MnFe intermetallic (Cmmm) was studied in MEAM (force field), where its volume equals 12 Å3/atom.

Na<sub>2</sub>TlNbO<sub>4</sub> (sodium thallium niobium oxide) (I-42m) ((110)-plane biaxial strain: +1%) was studied in GGA-PBEsol, where its directional harmonic mean hole mass ⟨1/m<sub>h</sub>*⟩⁻¹ equals 2.030 m_0, its elastic strain energy equals 0.334 meV/atom and its mean in-plane stress σ<sub>∥</sub> (positive = tensile) equals 0.401 GPa.

Within r²SCAN, HgMn<sub>3</sub>Se<sub>3</sub>Te (P3m1) (magnetic ordering: ferromagnetic) is found to have a cell parameter a of 4.323 Å, a c of 13.89 Å, a density of 5.394 g cm⁻³ and an average nearest-neighbor distance ⟨d<sub>NN</sub>⟩ of 2.612 Å.

Within GGA-PBEsol, titanium tritelluride (TiTe<sub>3</sub>) (P4/mmm) ((110)-plane biaxial strain: +1%) is found to have a N(E) within ~0.2 eV of E<sub>F</sub> of 0.974 states/eV per atom, a ⟨v<sub>F</sub>⟩ of 4.308 10⁵ m/s, a spin polarisation near the Fermi level of 64.14 %, a largest local magnetic moment (spin contribution) of 1.504 μB, an elastic strain energy of 2.407 meV/atom and a mean in-plane stress σ<sub>∥</sub> (positive = tensile) of 1.462 GPa.

Within HISS, Hf<sub>3</sub>TaAu<sub>8</sub> intermetallic (Immm) is found to have a calculated band gap of 0.0 eV.

Within GGA-PBEsol, Pd6NiAl2 (Fmmm) is found to have a N(E) within ~0.2 eV of E<sub>F</sub> of 0.592 states/eV per atom.

PdCuSn<sub>6</sub> intermetallic (R-3) (lattice parameters set to PdAuSn<sub>6</sub> values) was studied in GGA-PBEsol (remark: doubtful), where its N(E) within ~0.2 eV of E<sub>F</sub> equals 0.437 states/eV per atom.

AgCu<sub>3</sub>Zn<sub>4</sub> intermetallic (P4/mmm) (under uniaxial strain of -1.5% in the [001] direction) was studied in DFT-LDA, where its volume equals 12 Å3/atom.

Ag<sub>4</sub>InGa intermetallic (Cmcm) (-1.5% (100) biaxial strain, out-of-plane dimension fixed) was studied in PET-OMAD-S (machine-learned potential), where its elastic strain energy equals 5.240 meV/atom and its mean in-plane stress σ<sub>∥</sub> (positive = tensile) equals -3.356 GPa.

Zn<sub>8</sub>Ge (zinc germanide) (I4/mmm) was studied in HSE12, where its N(E) within ~0.2 eV of E<sub>F</sub> equals 0.244 states/eV per atom.

Mo<sub>2</sub>Ti<sub>3</sub>Hf<sub>2</sub>N<sub>7</sub> (molybdenum titanium hafnium nitride) (R3m) was studied in r²SCAN, where its density equals 9.139 g cm⁻³, its average nearest-neighbor distance ⟨d<sub>NN</sub>⟩ equals 2.156 Å, its cell parameter a equals 3.072 Å, its c equals 52.71 Å and its average distance from the Mo site to its 6 nearest neighbors equals 2.200 Å.

FeNi<sub>3</sub> intermetallic (I4/mmm) was studied in r²SCAN, where its total magnetic moment per atom equals 1.3 μB per atom. Experimentally, FeNi3 (Cu3Au type, Pm-3m) has a saturation moment per atom of 1.2 μB (0 K, ordered state).

Cs<sub>2</sub>MgSe<sub>3</sub>SiTe (Cm) was studied in HSE, where its calculated band gap equals 3.1 eV.

Within GGA-PBEsol, CCd<sub>3</sub>N<sub>2</sub>Ni<sub>9</sub> (P-3m1) is found to have a formation enthalpy of -0.1 eV/atom.

ecandrewsite (zinc metatitanate) ((0001)-plane biaxial strain: +2%) was studied in HSE, where its cell parameter a equals 5.175 Å, its c equals 13.72 Å, its density equals 5.049 g cm⁻³, its average nearest-neighbor distance ⟨d<sub>NN</sub>⟩ equals 1.918 Å, its shortest O–neighbor distance in the first coordination shell equals 1.884 Å and its longest center-to-vertex distance in the O coordination polyhedron equals 2.276 Å. When unstrained ZnTiO3 (R-3) is measured, the density is 5.12 g/cm³ (298 K). When unstrained ZnTiO3 (ecandrewsite (ilmenite type), R-3) is measured, a = 5.077, c = 13.92 Å (powder).

Li2MnCl4 (I-42m) (spins parallel) was studied in HSE, where its calculated band gap equals 5.8 eV.

In<sub>5</sub>Ga<sub>3</sub>Se<sub>8</sub> (indium gallium selenide) (P3m1) was studied in DFT-LDA (remark: doubtful: it includes the strain energy of another functional's geometry), where its formation enthalpy equals -0.5 eV/atom.

Within PET-OMat-S (machine-learned potential), NbRu4Al (F-43m) is found to have a volume of 15 Å3/atom.

Ca2LiGa3Al4 (P-4m2) was studied in r²SCAN, where its N(E) within ~0.2 eV of E<sub>F</sub> equals 0.210 states/eV per atom.

Within GGA-PBEsol, TiMnAg6 (P4/mmm) is found to have a volume of 17 Å3/atom.

Within DFT-LDA, YWO4 (Cmmm) (+1.5% biaxial strain in the (010) plane) is found to have a N(E) within ~0.2 eV of E<sub>F</sub> of 0.416 states/eV per atom, an elastic strain energy of 9.487 meV/atom and a mean in-plane stress σ<sub>∥</sub> (positive = tensile) of 8.000 GPa.

CaFeOSe (P2<sub>1</sub>) was studied in GGA-PBEsol, where its total magnetic moment per atom equals 0.0 μB per atom.

Within GGA-PBEsol, Co<sub>6</sub>SbSi (P4/mmm) (uniaxial ε_[001] = -2.25%, ε<sub>⊥</sub> = 0) is found to have an average nearest-neighbor distance ⟨d<sub>NN</sub>⟩ of 2.413 Å, a shortest Si–neighbor distance in the first coordination shell of 2.380 Å and a longest center-to-vertex distance in the Si coordination polyhedron of 2.514 Å.

Within SCAN+rVV10, Mg<sub>4</sub>RhHg<sub>2</sub>Ag intermetallic (R-3m) is found to have a N(E) within ~0.2 eV of E<sub>F</sub> of 0.314 states/eV per atom.

RhNiPt<sub>2</sub>Al<sub>4</sub> intermetallic (Imm2) was studied in GGA-PBEsol, where its formation enthalpy equals -0.9 eV/atom.

SrVSb<sub>2</sub> (strontium vanadium antimonide) (R-3m) was studied in r²SCAN, where its volume equals 28 Å3/atom.

O<sub>2</sub>SeY<sub>4</sub> (R-3m) ((11-20)-plane biaxial strain: +0.5%) was studied in r²SCAN+SOC, where its N(E) within ~0.2 eV of E<sub>F</sub> equals 0.433 states/eV per atom.

L12 MnPt<sub>3</sub> (Pm-3m) was studied in r²SCAN, where its volume equals 15 Å3/atom. Experiment gives it a volume of 14.83 Å³/atom (diffraction).

Ga<sub>2</sub>STe (R3m) was studied in PET-MAD-S 1.6+D3(BJ) (machine-learned potential), where its formation enthalpy equals -0.6 eV/atom.

Within HSE, BeCd<sub>3</sub>S<sub>2</sub>Te<sub>2</sub> (Pm) is found to have a calculated smallest direct gap of 1.275 eV and a directional harmonic mean hole mass ⟨1/m<sub>h</sub>*⟩⁻¹ of 0.315 m_0.

Zr2TiPt4Si4 (Immm) was studied in r²SCAN, where its volume equals 16 Å3/atom.

Mg<sub>2</sub>PtGaO<sub>6</sub> (magnesium platinum gallium oxide) (R3) was studied in SevenNet-l3i5 (machine-learned potential), where its lowest q = 0 optical phonon frequency ν<sub>opt</sub> (minus sign if imaginary) equals 163.1 cm-1.